DFT (r2SCAN) run on Ga₂Ta in Cmmm finished: atomic volume = 15.9 Å³/atom
r2SCAN+rVV10 run on B1 HoTe finished: atomic volume = 28.2 Å³/atom; vs experiment: volume 28.23 Å³/atom (diffraction)
DFT (r2SCAN) run on InSc₃₁Sr₁₆O₆₄ in Cm finished: atomic volume = 12.6 Å³/atom
DFT (r2SCAN) run on LaSbS3 in P21/c finished: atomic volume = 24.0 Å³/atom
DFT (r2SCAN) run on Pd₃MnGe₂ in P-62m finished: atomic volume = 15.2 Å³/atom
HSE06+D3 run on ScBiTe₃ in R3m finished: atomic volume = 29.9 Å³/atom
DFT (PBEsol) run on In₉Rh₄La₁₁ in Cmmm finished: atomic volume = 26.5 Å³/atom
r2SCAN+rVV10 run on CoSn in P6/mmm finished: atomic volume = 16.5 Å³/atom
DFT (r2SCAN) run on NbFeB in P-62m finished: atomic volume = 11.1 Å³/atom; vs experiment: volume 11.22 Å³/atom (diffraction)
r2SCAN+rVV10 run on AuRb₄S in P4/nmm finished: atomic volume = 57.2 Å³/atom
r2SCAN+rVV10 run on Au₂La₄O in Cmce finished: atomic volume = 26.8 Å³/atom
r2SCAN+rVV10 run on Cd₂Rh in P4/mmm finished: atomic volume = 20.4 Å³/atom
r2SCAN+rVV10 run on ordered Mg₀.₅Hg₀.₅Se in I-42d finished: atomic volume = 27.4 Å³/atom
r2SCAN+U run on Mo₈Y₇KF₄₈ in P-1 finished: atomic volume = 16.4 Å³/atom
r2SCAN+rVV10 run on Mg₂SrBa₃Si₄O₁₄ in Cm finished: atomic volume = 14.7 Å³/atom
r2SCAN+rVV10 run on K2TiTeO6 in P-31c finished: atomic volume = 14.5 Å³/atom
r2SCAN+U run on W₂Bi₃SbO₁₂ in P1 finished: atomic volume = 13.9 Å³/atom
DFT (r2SCAN) run on PtSc₄Te in P2₁/m finished: atomic volume = 21.9 Å³/atom
r2SCAN+rVV10 run on RhSbAs in P2₁/c finished: atomic volume = 19.6 Å³/atom
DFT (r2SCAN) run on Mg₂BaO₃ in Cmc2₁ finished: atomic volume = 15.1 Å³/atom
DFT (r2SCAN) run on TaTiC in P3m1 finished: atomic volume = 13.4 Å³/atom
DFT (r2SCAN) run on Ga₃IrN₂₀O₅₆ in P1 finished: atomic volume = 13.0 Å³/atom
r2SCAN+rVV10 run on Sn₈Zn₄Cd₃WSb₁₆ in I-4 finished: atomic volume = 32.5 Å³/atom
r2SCAN+rVV10 run on Sc4O4Se3 in Amm2 finished: atomic volume = 15.1 Å³/atom